ordered Sb2S0.5Te2.5 (#6)
functional: PBE+D3(BJ)
remark: doubtful: the gap is so narrow that the bands may be crossed or inverted
computed min. direct gap: 0.223 eV

MgI2, sheet, -0.8% uniaxial strain in its plane, at right angles to a shortest lattice vector
functional: PBEsol
remark: without LO-TO splitting
highest optical phonon frequency at Γ: 293 1/cm

SrLa2Sn3O9 (#164), pressurized to 10 GPa
functional: r2SCAN
average DOS within approximately ±0.4 eV of the Fermi level: 0.462 states/eV per atom

PbBPF10 (#189), keeping the BaBPF10 lattice
functional: PBE0@PBE
computed min. direct gap: 8.482 eV

ordered Hf0.5Ti0.5Si (#65)
functional: r²SCAN+rVV10
remark: doubtful: it includes the strain energy of another functional's geometry
ΔE_f: -0.48 eV atom⁻¹

h-boron nitride
functional: GW (G0W0 from PBE)
computed VBM–CBM gap: 5.16 eV
experiment: band gap 6.4 eV (hexagonal, approximate)

FeS (F-43m)
functional: PBEsol
remark: doubtful: it includes the strain energy of another functional's geometry
relative energy E_rel (reference: P63/mmc structure): 154.8 meV/atom

BaSnS2 (#166)
functional: PET-OMat-S (machine-learned potential)
volume: 29.5 Å³/atom
experiment: BaSnS2 (P21/c): volume 28.57 Å³/atom (diffraction)

PdAuAgIn (F-43m), +0.75% biaxial strain in the (111) plane
functional: LDA
cell parameter a: 6.441 Å
ρ_calc: 13.08 g/cc
average nearest-neighbor distance: 2.761 Å
smallest first-neighbour distance of silver: 2.763 Å
first-shell Ag bond distance (max.): 2.797 Å
strain perpendicular to the (111) plane: -0.569 %

MoNiSi2 (Pmn21)
functional: PBE
volume: 12.8 Å³/atom

GeSc2Se2Te2 (#25)
functional: PBEsol
remark: doubtful: the gap is so narrow that the bands may be crossed or inverted
computed VBM–CBM gap: 0.06 eV

LaOBiS2 (#129), under uniaxial strain of +1.5% in the [110] direction
functional: PBE+D3(BJ)
softest optical mode frequency at q = 0 (negative if unstable): -72.07 1/cm

BiLiOS (#129)
functional: LDA
softest optical mode frequency at q = 0 (negative if unstable): 71.39 1/cm

Na3WN3 (#9), +1% biaxial strain parallel to (010)
functional: PBE
strain energy: 0.766 meV/atom
average of the two in-plane principal stresses (tension taken as positive): 0.841 GPa

CdZnSe2 (R3m), +4.5% biaxial strain in the (0001) plane, other dimensions held
functional: Stillinger-Weber (force field)
remark: without LO-TO splitting
highest optical phonon frequency at Γ: 289 1/cm

SnGeSi2O8 (#1)
functional: PBEsol
computed VBM–CBM gap: 3.42 eV

Cs2LiSbI6 (#225), under biaxial strain of +1.5% in the (001) plane, other dimensions fixed
functional: PBEsol
average nearest-neighbor distance: 3.202 Å
smallest first-neighbour distance of lithium: 2.904 Å
first-shell Li bond distance (max.): 2.981 Å

α-potassium bifluoride (#140), under uniaxial strain of +1.5% in the [100] direction
functional: PBE
static dielectric constant ε_0: 6.7

rhombohedral potassium niobate
functional: HSE06@PBE
computed VBM–CBM gap: 4.28 eV

ThZn4C4 (I4/m)
functional: PBEsol
softest optical mode frequency at q = 0 (negative if unstable): 65.54 1/cm

TaPtGe (#129)
functional: PBEsol
average DOS within approximately ±0.2 eV of the Fermi level: 0.668 states/eV per atom

Al2GaP2As (#8)
functional: AM05
remark: doubtful
electron effective mass: 0.22 m₀

Hf2Ti2NbN5 (I4mm)
functional: PBEsol
average DOS within approximately ±0.2 eV of the Fermi level: 0.349 states/eV per atom

ZrSe2 (zirconium diselenide) (#164)
functional: PBE+D3(BJ)
remark: doubtful: the gap is so narrow that the bands may be crossed or inverted
computed min. direct gap: 0.933 eV
experiment: smallest direct gap 1.61 eV

Mg2NiCd2Zn (F222)
functional: vdW-DF2
ΔE_f: -0.14 eV atom⁻¹

In2Al3PSb4 (#160)
functional: PW91
ΔE_f: -0.19 eV atom⁻¹

ZrRuN2 (#166)
functional: PET-OMat-S (machine-learned potential)
softest optical mode frequency at q = 0 (negative if unstable): 73.45 1/cm

ordered NiGe0.25Si0.75 (#146), -1.2% biaxial strain parallel to (0001)
functional: r2SCAN
volume: 11.4 Å³/atom

PdNiSi2 (Pmn21), -1% biaxial strain in the (100) plane
functional: PET-MAD-S 1.6 (machine-learned potential)
volume: 13.4 Å³/atom

Y2InN3 (#71)
functional: PBE
remark: doubtful
harmonic mean of the directional hole effective masses: 0.550 m₀

BiGaO3 (#161)
functional: PBE
remark: doubtful: it includes the strain energy of another functional's geometry
relative energy E_rel (reference: Pm-3m structure): -163.1 meV/atom

CoNiCu2 (#44), under uniaxial strain of +3% in the [001] direction
functional: PBE
magnetization M: 0.48 μ_B/atom